First-principles data

| formula | symmetry | measured | functional | remark | enthalpy of formation [eV atom⁻¹] |
|---|---|---|---|---|---|
| Ge7SeTe6 | R3 | - | SCAN | doubtful: it includes the strain energy of another functional's geometry | -0.1 |
| monoclinic Ge₂Bi₂Te₅ | Cm | Ge2Bi2Te5 (P-3m1): formation enthalpy = -210 kJ/mol (powder, 298 K, EMF of concentration cells) | SevenNet-0 (machine-learned potential) | - | -0.2 |
| trigonal Cd₂Sb₂O₅ | P3̄m1 | - | rev-vdW-DF2 | - | -1.1 |
| tetragonal CuCdSnO₃ (copper cadmium tin oxide) | P4mm | - | SevenNet-l3i5 (machine-learned potential) | doubtful: it includes the strain energy of another functional's geometry | -0.8 |
| Sn5SSe9 | P3m1 | - | LDA | doubtful: it includes the strain energy of another functional's geometry | -0.3 |
| hexagonal KSr₂AsCl₂ | P6̄m2 | - | revPBE | - | -1.8 |
| tetragonal La₂PbGeO₆ | I4/m | - | MACE-MPA-0 (machine-learned potential) | - | -2.4 |
| rhombohedral Hf₂Si₃C₅ | R3m | - | PET-OMAD-S (machine-learned potential) | doubtful: it includes the strain energy of another functional's geometry | 0.4 |